Computed values

At the DFT-r2SCAN level, Ag2SiS3 (P21/c) shows an average volume per atom of 21 Å³/atom.
According to DFT-r2SCAN, ZnGeP2 (Aem2) has an average volume per atom of 20 Å³/atom. When ZnGeP2 (I-42d) is measured, the volume is 20.05 Å³/atom (diffraction).
At the DFT-r2SCAN level, Fe₃GaN (#63) (remark: doubtful) shows an average volume per atom of 11 Å³/atom.
According to DFT-HSE06, NbPd₆Cu (#38) has an average volume per atom of 15 Å³/atom.
According to DFT-PBEsol, Sr2Cu2GaGe3 (Amm2) has an average volume per atom of 20 Å³/atom.
According to DFT-r2SCAN, AuScO₂ (#166) has an average volume per atom of 14 Å³/atom.
According to r2SCAN+D3(BJ), C₁₀H₁₂N₂O₈Se₂ (#2) has an average volume per atom of 11 Å³/atom.
At the DFT-r2SCAN level, CScMo (#156) shows an average volume per atom of 15 Å³/atom.
According to DFT-r2SCAN, alpha-Si3N4 (P31c) has an average volume per atom of 10 Å³/atom. In the lab, Si3N4 (P31c) shows a volume of 10.49 Å³/atom (diffraction).
According to DFT-PBEsol, Ca₃ZnO (#221) (+1% (110) biaxial strain) has an average volume per atom of 22 Å³/atom.
At the rVV10 level, C₄H₁₀Cl₂N₁₀Zn (#15) (at 8 GPa) shows an average volume per atom of 9 Å³/atom. Measurements on C4H10Cl2N10Zn (C2/c) at ambient pressure find a volume of 11.06 Å³/atom (120 K, diffraction).
According to DFT-r2SCAN, Y₄PdAu₂Zn (#166) has an average volume per atom of 23 Å³/atom.
At the DFT-r2SCAN level, BaAl₂SnO₆ (#123) shows an average volume per atom of 11 Å³/atom.
According to DFT (LDA), Au2Al2C3 (R3m) (at 4.5 GPa) has an average volume per atom of 13 Å³/atom.
At the DFT-PBEsol level, A15 Nb3Si (Pm-3n) (+2.4% biaxial strain in the (111) plane) shows an average volume per atom of 17 Å³/atom. As measured, unstrained Nb3Si (Pm-3m) has a volume of 18.79 Å³/atom (diffraction).
According to DFT-r2SCAN, ordered Cd₀.₅Hg₀.₂₅Zn₀.₂₅Se (#46) has an average volume per atom of 27 Å³/atom.